Calculated properties

| crystal | space group | case | theory | volume [Å³/atom] | experimental value |
|---|---|---|---|---|---|
| vacancy-ordered double perovskite Cs2SnCl6 | Fm-3m | - | DFT (PBE) | 34.5 | volume = 30.78 Å³/atom (diffraction) |
| CsLiVTe2 | I-4m2 | - | DFT (PBE) | 32.9 | - |
| Ce2IrPt4Si3 | Ibam | - | DFT (r2SCAN) | 18.0 | - |
| calcium bromide | C2/c | - | r2SCAN+rVV10 | 33.4 | CaBr2 (Pnnm): volume = 32.74 Å³/atom (diffraction) |
| Rh3Te | P4/nmm | - | DFT (PBE) | 19.7 | - |
| Co2C | Pnnm | - | DFT (PBE) | 9.1 | volume = 9.38 Å³/atom (diffraction) |
| ordered Mg0.25Zn0.75O | Pm-3m | - | r2SCANh | 9.5 | - |
| I2Na4S | P-3m1 | - | HSEsol | 33.0 | - |
| Zr2As | P63/mmc | - | DFT (r2SCAN) | 19.3 | - |
| AlAuPo4Zn2 | I-4 | - | r2SCAN+rVV10 | 32.0 | - |
| CsKAu2S4 | P4/mnc | - | DFT (r2SCAN) | 27.5 | - |
| C4Cr4U | I4/m | treated as non-magnetic | DFT (r2SCAN) | 10.4 | - |
| B2IrOsRe2 | P3m1 | treated as non-magnetic | DFT (r2SCAN) | 11.7 | - |
| As2CdCuLa | P3m1 | - | r2SCAN+rVV10 | 22.9 | - |
| F6TiV | Fm-3m | - | r2SCAN+U | 15.0 | - |
| potassium diiodoaurate | I4/mcm | - | r2SCAN+rVV10 | 37.9 | - |
| FeAs2 | Pnnm | - | DFT (PBE) | 15.3 | volume = 15.23 Å³/atom (diffraction) |
| ferric iodide | P-31m | - | r2SCAN+rVV10 | 34.7 | - |
| CoEu2Ga7 | Amm2 | - | DFT (PBE) | 19.7 | - |
| CaInZn | P-62m | - | DFT (r2SCAN) | 23.5 | - |
| Fe2O4Sr | Ima2 | - | r2SCAN+U | 14.3 | Fe2O4Sr (P21/c): volume = 14.32 Å³/atom (diffraction) |
| CoOsTa | P6_3/mmc | - | DFT (r2SCAN) | 13.8 | - |
| neptunium tetrafluoride | C2 | - | DFT (r2SCAN) | 15.6 | - |
| F6FeKRb2 | I4/m | - | r2SCAN+U | 17.4 | F6FeKRb2 (Fm-3m): volume = 17.44 Å³/atom (293 K, diffraction) |